Computed values

compound & space group & system & functional & result & experiment \\
\hline
Ti$_5$NbC$_2$N$_2$ & C2, monoclinic & +2% equibiaxial strain in (001), other strain components zero & r2SCAN & mean distance to the closest neighbouring atom 2.129 angstrom; d$_{min}$(N–first shell) 2.118 angstrom; distance from N to its farthest first-shell neighbor 2.175 angstrom & - \\
β-MoTe$_2$ & - & - & r2SCAN & DOS near E$_F$ (about ±0.4 eV) 0.302 states/eV per atom & - \\
Ni & Im-3m & - & SevenNet-0 (machine-learned potential) & cell volume per atom 10.9 A^3/atom & Ni (Fm-3m): volume 10.94 Å³/atom (diffraction) \\
TiO2 & Pca21 & on the lattice of HfO2 & PBE & mean distance to the closest neighbouring atom 1.875 angstrom; mean Ti-site bond distance (CN = 7) 2.158 angstrom & - \\
Ti$_6$CN$_5$ & C2/m, monoclinic & (100) in-plane biaxial strain of +2% & PBEsol & cell volume per atom 9.6 A^3/atom & - \\
Ti$_2$WTaN$_4$ & P3m1, trigonal & under uniaxial strain of +1.6% in the [0001] direction & CHGNet 0.3.0 (machine-learned potential) & E$_{strain}$ 2.775 meV/atom; stress along the uniaxial loading direction (positive for tension) 5.397 GPa & - \\
Bi$_2$Sb$_2$S$_3$Te$_3$ & R3m, rhombohedral & +3% equibiaxial strain in (001), other strain components zero & HSE06 & calculated minimum direct band gap 0.590 eV & - \\
TiSe2 & P42/nmc & at 4 GPa & PBEsol & cell volume per atom 19.8 A^3/atom & TiSe2 (P-3m1) at ambient pressure: volume 21.80 Å³/atom (diffraction) \\